* LaCuOS (space group P4/nmm): MS2 calculated band gap Eg 1.84 eV [lab value: band gap 3.14 eV (tetragonal layered LaCuOS-type, powder, optical absorption edge)]
* AsSeI (space group P21/c), on the r2SCAN+rVV10 structure: evGW0 calculated band gap Eg 2.35 eV
* scheelite-type sodium periodate: HSE06 calculated band gap Eg 4.10 eV
* Sn2ZnSr2OS6 (space group P-42_1m, no. 113), on the r2SCAN structure: LC-ωPBE calculated band gap Eg 8.18 eV [lab value: band gap 3.52 eV]